First-principles data

crystal; space group; case; experiment; functional; result
Sn₄ZnSe₅; I4/mmm; -; -; r2SCAN meta-GGA; "cell parameter a 4.240 Å; unit cell dimension c 29.87 Å; calculated density 5.783 g/cm³; ⟨d_NN⟩ 2.659 Å; shortest bond length from Se to its first coordination sphere 2.463 Å; longest center-to-vertex distance in the Se coordination polyhedron 3.415 Å"
edgarbaileyite (Hg₆Si₂O₇); -; -1% strain applied along the [010] axis; "Hg6Si2O7 (C2/m): a = 11.755, b = 7.678, c = 5.991 Å (single crystal, single-crystal X-ray diffraction, on the paper's own axes); unstrained Hg6Si2O7 (edgarbaileyite, C2/m): density 9.4 g/cm³ (directly measured)"; DFT (PBEsol); "cell parameter a 11.80 Å; lattice parameter b 7.542 Å; unit cell dimension c 6.088 Å; calculated density 9.028 g/cm³; ⟨d_NN⟩ 1.838 Å; shortest bond length from Si to its first coordination sphere 1.624 Å"
BaCrFeO₄; Cm; -; -; PBE+U; "cell parameter a 19.43 Å; lattice parameter b 8.431 Å; unit cell dimension c 5.495 Å; β (conventional cell) 90.20 deg"
Hg₂SSe; P3m1; (0001) plane strained biaxially by -0.75%; -; DFT (PBE); "cell parameter a 4.303 Å; unit cell dimension c 7.144 Å; calculated density 7.423 g/cm³; ⟨d_NN⟩ 2.623 Å; shortest bond length from Se to its first coordination sphere 2.682 Å; longest center-to-vertex distance in the Se coordination polyhedron 2.714 Å"
GaAlO₃; R3c; (0001) plane strained biaxially by +0.75%; -; DFT (PBEsol); "cell parameter a 4.927 Å; unit cell dimension c 13.14 Å; calculated density 5.219 g/cm³; ⟨d_NN⟩ 1.894 Å; shortest bond length from O to its first coordination sphere 1.886 Å; longest center-to-vertex distance in the O coordination polyhedron 2.102 Å"
BaFe₂ZrO₆; P4/mmm; -; -; DFT (PBEsol); "cell parameter a 3.769 Å; unit cell dimension c 7.500 Å; calculated density 6.798 g/cm³; ⟨d_NN⟩ 2.018 Å"
TiAuCu₂; P4/mmm; (001) plane strained biaxially by -3%; -; DFT (PBEsol); "cell parameter a 3.050 Å; unit cell dimension c 5.961 Å; calculated density 11.14 g/cm³; ⟨d_NN⟩ 2.614 Å; shortest bond length from Ti to its first coordination sphere 2.607 Å; longest center-to-vertex distance in the Ti coordination polyhedron 3.050 Å"
AgIn₂; I4/mmm; 2 GPa; -; DFT (PBE); "cell parameter a 3.243 Å; unit cell dimension c 12.72 Å; calculated density 8.377 g/cm³; ⟨d_NN⟩ 3.025 Å; shortest bond length from In to its first coordination sphere 3.025 Å; longest center-to-vertex distance in the In coordination polyhedron 3.331 Å"
Ti₂Hf₃Nb₂C₇; Imm2; -; -; DFT (PBEsol); "cell parameter a 3.167 Å; lattice parameter b 4.482 Å; unit cell dimension c 22.12 Å; calculated density 9.534 g/cm³; ⟨d_NN⟩ 2.213 Å; shortest bond length from Ti to its first coordination sphere 2.164 Å"
HfTiSi₄; Amm2; -1.5% strain applied along the [100] axis; -; DFT (PBEsol); "cell parameter a 3.549 Å; lattice parameter b 3.609 Å; unit cell dimension c 13.97 Å; calculated density 6.288 g/cm³; ⟨d_NN⟩ 2.513 Å; shortest bond length from Si to its first coordination sphere 2.393 Å"
GeHfO₄; P2₁/m; +3% strain applied along the [100] axis; -; DFT (PBEsol); "cell parameter a 6.225 Å; lattice parameter b 3.895 Å; unit cell dimension c 8.771 Å; calculated density 4.921 g/cm³; ⟨d_NN⟩ 1.833 Å; shortest bond length from O to its first coordination sphere 1.740 Å"
VTi₃Si₂Ge₂; Pm; (010) plane strained biaxially by -1.2%; -; r2SCAN meta-GGA; "cell parameter a 4.925 Å; lattice parameter b 3.695 Å; unit cell dimension c 6.468 Å; calculated density 5.587 g/cm³; ⟨d_NN⟩ 2.482 Å; shortest bond length from Ge to its first coordination sphere 2.503 Å"
HfTi₃Si₄; Pm; -4.5% strain applied along the [100] axis; -; DFT (PBEsol); "cell parameter a 4.808 Å; lattice parameter b 3.680 Å; unit cell dimension c 6.675 Å; calculated density 6.107 g/cm³; ⟨d_NN⟩ 2.457 Å; shortest bond length from Hf to its first coordination sphere 2.543 Å"
WMoSTe₃; P3m1; -; -; rev-vdW-DF2; "cell parameter a 3.441 Å; unit cell dimension c 13.62 Å; calculated density 8.261 g/cm³; ⟨d_NN⟩ 2.636 Å; shortest bond length from Mo to its first coordination sphere 2.459 Å; longest center-to-vertex distance in the Mo coordination polyhedron 2.734 Å"
ZrMoSi4; P2; +1.6% biaxial strain in the (010) plane; -; r2SCAN meta-GGA; "cell parameter a 4.893 Å; lattice parameter b 6.585 Å; unit cell dimension c 8.515 Å; calculated density 5.439 g/cm³; ⟨d_NN⟩ 2.566 Å; shortest bond length from Zr to its first coordination sphere 2.638 Å"
Zr₃RhCo₂Tl₃; P-62c; -; -; DFT (PBE); "cell parameter a 7.405 Å; unit cell dimension c 7.208 Å"
TaMoS4; P-6m2; -2% biaxial strain in the (0001) plane; -; PBE+D3(BJ); "cell parameter a 3.163 Å; unit cell dimension c 12.06 Å; calculated density 6.440 g/cm³; ⟨d_NN⟩ 2.420 Å; shortest bond length from Ta to its first coordination sphere 2.439 Å; longest center-to-vertex distance in the Ta coordination polyhedron 2.439 Å"
Mg₃Zn₃P₄; P-43m; -; -; DFT (PBE); "cell parameter a 5.841 Å; calculated density 3.274 g/cm³; ⟨d_NN⟩ 2.518 Å"
MoReSe₄; P-6m2; -; -; rev-vdW-DF2; "cell parameter a 3.305 Å; unit cell dimension c 12.85 Å; calculated density 8.167 g/cm³; ⟨d_NN⟩ 2.537 Å; shortest bond length from Se to its first coordination sphere 2.532 Å; longest center-to-vertex distance in the Se coordination polyhedron 2.542 Å"
tellurium-I; -; +1% strain applied along the [1-100] axis; "unstrained Te (A8 (Se type), hexagonal, P3121): a = 4.457, c = 5.927 Å (298 K); unstrained Te (hexagonal (trigonal symmetry), P3121): density 6.24 g/cm³ (298 K)"; PBE+D3(BJ); "cell parameter a 4.345 Å; unit cell dimension c 5.955 Å; calculated density 6.570 g/cm³; average transverse strain -0.268 %"
Fe₅Co₃Ni₂; P4/mmm; -; -; DFT-LDA; "cell parameter a 2.844 Å; unit cell dimension c 13.07 Å; calculated density 9.007 g/cm³; ⟨d_NN⟩ 2.395 Å"
Cs2SrV4O12; P4/mmm; -; a = 7.916, c = 5.58 Å (diffraction); r2SCAN meta-GGA; "cell parameter a 7.929 Å; unit cell dimension c 5.629 Å; calculated density 3.516 g/cm³; ⟨d_NN⟩ 1.896 Å"
NiAl₅; C2/m; -; -; DFT (PBE); "cell parameter a 14.13 Å; lattice parameter b 2.850 Å; unit cell dimension c 4.735 Å; calculated density 3.573 g/cm³; ⟨d_NN⟩ 2.665 Å; β (conventional cell) 109.3 deg"
PdNi₂; C2/c; -; -; DFT (PBEsol); "cell parameter a 4.448 Å; lattice parameter b 7.667 Å; unit cell dimension c 4.454 Å; calculated density 10.41 g/cm³; ⟨d_NN⟩ 2.510 Å; β (conventional cell) 109.9 deg"
Rb₃CrSi₂O₇; C2/c; -; -; PBE+U; "cell parameter a 8.971 Å; lattice parameter b 17.91 Å; unit cell dimension c 7.286 Å; β (conventional cell) 125.9 deg"
K₂TaNbO₆; Pm; (001) plane strained biaxially by -0.75%; -; DFT (PBEsol); "cell parameter a 3.974 Å; lattice parameter b 3.946 Å; unit cell dimension c 8.066 Å; calculated density 5.883 g/cm³; ⟨d_NN⟩ 2.093 Å; shortest bond length from K to its first coordination sphere 2.741 Å"
Pb3SnRu2O9; P4/mmm; +0.5% biaxial strain in the (110) plane; -; DFT (PBEsol); "cell parameter a 3.988 Å; unit cell dimension c 12.00 Å; calculated density 9.454 g/cm³; ⟨d_NN⟩ 2.136 Å; shortest bond length from Ru to its first coordination sphere 1.938 Å; longest center-to-vertex distance in the Ru coordination polyhedron 1.994 Å"
RuCuAl₆; P-6m2; 2.5 GPa; -; DFT (PBEsol); "cell parameter a 4.247 Å; unit cell dimension c 7.620 Å; calculated density 4.555 g/cm³; ⟨d_NN⟩ 2.474 Å; mean bond length between the Ru site and its 5 nearest neighbours 2.464 Å"
SnSiGe2; R3m; -; -; DFT-LDA; "cell parameter a 4.087 Å; unit cell dimension c 40.18 Å; calculated density 5.007 g/cm³; ⟨d_NN⟩ 2.458 Å; shortest bond length from Ge to its first coordination sphere 2.373 Å; longest center-to-vertex distance in the Ge coordination polyhedron 2.625 Å"
WMoS₃Se; P3m1; -; -; PBE+D3(BJ); "cell parameter a 3.181 Å; unit cell dimension c 12.27 Å; calculated density 7.025 g/cm³; ⟨d_NN⟩ 2.425 Å; shortest bond length from W to its first coordination sphere 2.413 Å; longest center-to-vertex distance in the W coordination polyhedron 2.414 Å"
LiAg₃O₂; R-3m; 7.5 GPa; LiAg3O2 (Ibam) at ambient pressure: density 7.04 g/cm³; DFT (PBEsol); "cell parameter a 6.142 Å; unit cell dimension c 7.931 Å; calculated density 6.969 g/cm³; ⟨d_NN⟩ 1.855 Å; mean bond length between the Li site and its 2 nearest neighbours 1.703 Å"
V₂SSe₂; P-3m1; 4 GPa; -; PBE+D3(BJ); "cell parameter a 3.182 Å; unit cell dimension c 9.902 Å; calculated density 5.583 g/cm³; ⟨d_NN⟩ 2.227 Å; shortest bond length from S to its first coordination sphere 2.120 Å; longest center-to-vertex distance in the S coordination polyhedron 2.120 Å"